- β-tungsten: PET-OMAD-S (machine-learned potential) polycrystalline longitudinal sound velocity 5.024 km s⁻¹, aggregate shear-wave velocity VS 2.640 km s⁻¹, Debye temperature ΘD from the average sound velocity 349.2 K [experimental value: W (Im-3m): transverse speed of sound = 2.884 km/s (300 K, isotropic average from single-crystal elastic constants); W (Pm-3n): longitudinal speed of sound = 4.907 km/s (film, picosecond ultrasonics); W (bcc, Im-3m): Debye temperature = 310 K (298 K)]
- monoclinic InSn3C3N (Pm, #6): DFT-PBEsol hole effective mass (harmonic mean over directions) 0.195 m0, Voigt–Reuss–Hill shear modulus 80.04 GPa, E_Hill 200.5 GPa, ν (Hill average) 0.252, Vickers hardness (empirical model) 12.09 GPa